Calculations on Mg2Sc6BO (Fm-3m) with SevenNet-0 (machine-learned potential) yield a longitudinal speed of sound in a polycrystal of 6.216 km/s, a transverse speed of sound in a polycrystal of 2.443 km/s and an elastic Debye temperature of 304.7 K.
Calculations on LiZrPtGa (F4̄3m) with PET-MAD-S 1.6 (machine-learned potential) yield a longitudinal speed of sound in a polycrystal of 4.452 km/s, a transverse speed of sound in a polycrystal of 2.130 km/s and an elastic Debye temperature of 284.4 K.
With PBEsol, we obtain for La₂TeSeO₆F₂ (P1) a longitudinal speed of sound in a polycrystal of 3.271 km/s, a transverse speed of sound in a polycrystal of 1.843 km/s and an elastic Debye temperature of 228.7 K.
Calculations on RhPtGe (F4̄3m) with PET-OMat-S (machine-learned potential) yield a longitudinal speed of sound in a polycrystal of 4.577 km/s, a transverse speed of sound in a polycrystal of 2.286 km/s and an elastic Debye temperature of 301.1 K.
Calculations on cubic SrF₂ (Fm3̄m) (started as Pnma) with r2SCAN yield a longitudinal speed of sound in a polycrystal of 5.364 km/s, a transverse speed of sound in a polycrystal of 2.890 km/s and an elastic Debye temperature of 379.4 K. As measured, it has a longitudinal speed of sound of 5.248 km/s (fluorite, 295 K, Hill average of single-crystal constants, ultrasonic pulse), a transverse speed of sound of 2.844 km/s (fluorite, 300 K, Hill average of single-crystal constants, ultrasonic pulse) and a Debye temperature of 380 K (from elastic constants, ultrasonic elastic constants at low temperature).
With PET-OMAD-S (machine-learned potential), we obtain for ordered GaAl₀.₅In₀.₅NAs (Pm) a longitudinal speed of sound in a polycrystal of 5.435 km/s, a transverse speed of sound in a polycrystal of 2.978 km/s and an elastic Debye temperature of 383.8 K.
Calculations on Sc₂Se₃ (C2/m) with PBEsol yield a longitudinal speed of sound in a polycrystal of 4.618 km/s, a transverse speed of sound in a polycrystal of 2.757 km/s and an elastic Debye temperature of 318.8 K.
With PET-OMAD-S (machine-learned potential), we obtain for ScZrRu₂ (Fm3̄m) a longitudinal speed of sound in a polycrystal of 5.434 km/s, a transverse speed of sound in a polycrystal of 2.834 km/s and an elastic Debye temperature of 372.5 K.
Calculations on HfTaAl (Ima2) with PBEsol yield a longitudinal speed of sound in a polycrystal of 4.630 km/s, a transverse speed of sound in a polycrystal of 2.551 km/s and an elastic Debye temperature of 322.0 K.
With PBEsol, we obtain for BeZn₂CdS₄ (P4̄2m) a longitudinal speed of sound in a polycrystal of 5.413 km/s, a transverse speed of sound in a polycrystal of 2.817 km/s and an elastic Debye temperature of 351.4 K.
Calculations on Sr₃AlO (Pm3̄m) with SevenNet-0 (machine-learned potential) yield a longitudinal speed of sound in a polycrystal of 4.331 km/s, a transverse speed of sound in a polycrystal of 2.444 km/s and an elastic Debye temperature of 266.5 K.
With PBEsol, we obtain for CoMn₂Ni (P4/mmm) (remark: not the ground state) a longitudinal speed of sound in a polycrystal of 8.121 km/s, a transverse speed of sound in a polycrystal of 4.083 km/s and an elastic Debye temperature of 627.1 K.